Calculated properties

Q: What does r2SCAN+D3(BJ)-ATM+SOC give for neutral N at an interstitial site in rhombohedral Ru4Ir (space group #166) (calculated in a cell of 35 atoms)?
A: The density of states N(E) averaged over approximately EF ± 0.4 eV is 0.896 states/eV per atom.

Task: estimate the WC result for Au3In4Bi3 (space group P3m1).
Answer: density of states N(E) averaged over approximately EF ± 0.4 eV 0.422 states/eV per atom

Task: estimate the HSE12s result for trigonal Hg2NbF6 (space group #162).
Answer: density of states N(E) averaged over approximately EF ± 0.4 eV 0.079 states/eV per atom

Q: What does PBEsol give for Mg substituting for Ga in Mo2GaC MAX phase (space group P63/mmc) (1 in 8)?
A: The density of states N(E) averaged over approximately EF ± 0.4 eV is 0.564 states/eV per atom.

Q: What does HISS give for trigonal PtTiNb2S8 (space group #156)?
A: The density of states N(E) averaged over approximately EF ± 0.4 eV is 0.265 states/eV per atom.

Task: estimate the PBEsol result for rhombohedral PdNi6 (space group #166).
Answer: density of states N(E) averaged over approximately EF ± 0.4 eV 1.505 states/eV per atom, spin polarization near EF -65.00 % and maximum local spin moment 0.718 μB

Q: What does PBEsol give for tetragonal Co2B (space group #140)?
A: The density of states N(E) averaged over approximately EF ± 0.4 eV is 1.057 states/eV per atom, the spin polarization near EF is -47.59 % and the maximum local spin moment is 0.961 μB.
In the lab, it shows an ordered moment of 0.81 μB (single crystal, for Co, magnetometry).

Q: What does r²SCAN give for monoclinic SnGe2Si3C2 (space group #8)?
A: The density of states N(E) averaged over approximately EF ± 0.4 eV is 0.129 states/eV per atom and the alloy formation enthalpy from the Pmm2 parent compounds Ge3Si3C2 and Sn3Si3C2 is 53.20 meV atom⁻¹.

Task: estimate the EV93 result for tetragonal MnCo5Ni2 (space group #123).
Answer: density of states N(E) averaged over approximately EF ± 0.4 eV 1.023 states/eV per atom, spin polarization near EF -56.02 % and maximum local spin moment 3.267 μB

Q: What does PBEsol give for Ir-site Zn in cubic Nb3Ir (space group #223) (site fraction 1/8)?
A: The density of states N(E) averaged over approximately EF ± 0.4 eV is 0.799 states/eV per atom.

Task: estimate the AM05 result for V5Cr (space group Cmmm).
Answer: density of states N(E) averaged over approximately EF ± 0.4 eV 1.378 states/eV per atom

Q: What does r2SCAN-L give for Hf2Ta3Ge4 (space group P21/c)?
A: The density of states N(E) averaged over approximately EF ± 0.4 eV is 0.365 states/eV per atom.